DFT results

Ba2RuInO6 (Fm-3m) (+1.5% biaxial strain in the (111) plane) was studied in HSE06 (remark: not the ground state), where its cell length a equals 8.241 angstrom, its density ρ equals 6.965 g/cc, its mean nearest-neighbour distance equals 2.159 angstrom, its shortest In–X distance (X in the first shell) equals 2.166 angstrom, its longest In–neighbour distance in the first coordination sphere equals 2.166 angstrom and its out-of-plane strain normal to (111) equals -1.063 %. Within HISS, monoclinic TaW₂Ti (No. 12) is found to have an average volume per atom of 16.3 Å³/atom. orthorhombic BaPd₂Pt₂Ag (No. 44) was studied in PBEsol, where its near-Fermi-level density of states (DOS, window half-width ≈ 0.2 eV) equals 0.581 states/eV per atom, its Hill-averaged shear modulus G_H equals 29.53 GPa, its Hill Young's modulus E_H equals 82.15 GPa, its ν_H equals 0.391, its polycrystalline longitudinal sound velocity equals 3.623 km/s and its S-wave velocity of the polycrystalline material equals 1.534 km/s. tetragonal magnesium gallium selenide (MgGa₂Se₄) (No. 111) was studied in HISS, where its average volume per atom equals 25.2 Å³/atom. hexagonal SrPd₂In (No. 194) ([112̄0] axis strained uniaxially by -0.5%) was studied in r2SCAN (remark: without LO-TO splitting), where its highest-frequency Γ mode without LO–TO splitting equals 186 cm-1. BeCd4Te5 (I-4) (at 2 GPa) was studied in PBEsol (remark: doubtful), where its static relative permittivity equals 11.0. Within r2SCAN, Mg2SiO4 (Fd-3m) (+3% uniaxial strain along [111]) (remark: without LO-TO splitting) is found to have a highest-frequency Γ mode without LO–TO splitting of 824 cm-1. Experiment gives unstrained Mg2SiO4 (Fd-3m) a highest zone-centre phonon of 834 cm⁻¹ (Raman). Zr4ZnC2Sb (P-6m2) was studied in HSE06, where its ΔH_f equals -0.78 eV per atom. rhombohedral Ge₂MoSiO₆ (No. 146) was studied in LDA, where its net magnetization equals 0.20 Bohr magnetons per atom. rhombohedral Cd₃S₂Se (No. 160) was studied in Stillinger-Weber (force field), where its average volume per atom equals 25.8 Å³/atom. rhombohedral Sr₂Au₃Pb (No. 166) was studied in PBEsol, where its average volume per atom equals 24.1 Å³/atom. Within r2SCAN, 3R-LaCuO₂ (ε_biax = -2.4% in the (0001) plane) is found to have a calculated bandgap of 2.91 eV. Sr3In2O5Se (P4/mmm) (on the lattice of Ba3In2O5Se) was studied in HSE06, where its calculated lowest direct band-gap energy E_dir equals 1.041 eV. Co3Ir3Ni2Si4 (I-42m) was studied in HSE06, where its near-Fermi-level density of states (DOS, window half-width ≈ 0.4 eV) equals 0.433 states/eV per atom, its Hill-averaged shear modulus G_H equals 73.89 GPa, its Hill Young's modulus E_H equals 199.3 GPa, its Γ-point frequency of the computational cell's topmost phonon branch equals 428.9 cm-1, its energy of mixing ΔE_mix (reference states: Ir₃NiSi₂ and Co₃NiSi₂, both in space group P4̄m2) equals 21.24 meV atom⁻¹ and its ν_H equals 0.349. Within PET-OMat-S (machine-learned potential), tetragonal Sr₂WMoO₈ (No. 82) is found to have a bulk elastic modulus of 63 GPa. Within MS1, tetragonal In₄GeSb₂S (No. 121) is found to have a ΔH_f of -0.14 eV per atom. hexagonal Mg₂HfZn₆ (No. 191) was studied in SevenNet-l3i5 (machine-learned potential), where its bulk elastic modulus equals 68 GPa. Within PBEsol, rhombohedral BeZn₂S₃ (No. 160) is found to have a Debye characteristic temperature from elastic data of 417.4 K. Within r2SCAN, orthorhombic Ti₂ZnGe₃ (No. 38) is found to have a cell length a of 3.668 angstrom, a b-axis length of 3.671 angstrom, a lattice parameter c of 13.97 angstrom, a density ρ of 6.691 g/cc, a mean nearest-neighbour distance of 2.613 angstrom and a shortest Ti–X distance (X in the first shell) of 2.619 angstrom. Within HISS, Ti6InBi (P-6m2) is found to have a near-Fermi-level density of states (DOS, window half-width ≈ 0.2 eV) of 0.823 states/eV per atom. trigonal Sb₂AlAs₃ (No. 164) was studied in HSE06, where its near-Fermi-level density of states (DOS, window half-width ≈ 0.2 eV) equals 0.303 states/eV per atom. tetragonal CsInTe₂ (No. 119) was studied in r2SCAN, where its average volume per atom equals 40.8 Å³/atom. When CsInTe2 (C2/c) is measured, the volume is 42.56 Å³/atom (293 K, diffraction). Rh2Sn3Si (Fmm2) was studied in WC (remark: doubtful: it includes the strain energy of another functional's geometry), where its ΔH_f equals -0.38 eV per atom. tetragonal CoRh₂Zn (No. 123) was studied in MACE-MPA-0 (machine-learned potential), where its average volume per atom equals 13.4 Å³/atom. cubic ScRhZn₄ (No. 216) (+2.4% strain along [001], no Poisson relaxation) was studied in PBEsol, where its calculated bandgap equals 0.34 eV. monoclinic ZrTiVSi₆ (No. 8) was studied in PBEsol, where its bulk elastic modulus equals 150 GPa. trigonal B₃PAsSb (No. 156) ([0001] axis strained uniaxially by -0.8%) was studied in HSE06, where its calculated lowest direct band-gap energy E_dir equals 2.235 eV. orthorhombic Ba₂SnGe (No. 38) was studied in r2SCAN, where its lowest zone-center optical phonon frequency (negative if imaginary) equals 66.39 cm-1. monoclinic Nb₂MoS₅Se (No. 8) was studied in rVV10, where its bulk elastic modulus equals 52 GPa. Within BLYP, tetragonal BaZrN₂ (No. 129) (external pressure of 8 GPa) (remark: without LO-TO splitting) is found to have a highest-frequency Γ mode without LO–TO splitting of 716 cm-1. Be2Sn2PAs3 (C2) (-1.5% biaxial strain in the (001) plane) was studied in rMS-RPBEl, where its ΔE vs. the undeformed cell equals 4.276 meV atom⁻¹ and its mean biaxial stress (tension positive) equals -2.087 GPa. orthorhombic strontium zincate (SrZnO₂) (No. 63) was studied in MACE-MPA-0 (machine-learned potential) (remark: without LO-TO splitting), where its highest-frequency Γ mode without LO–TO splitting equals 573 cm-1.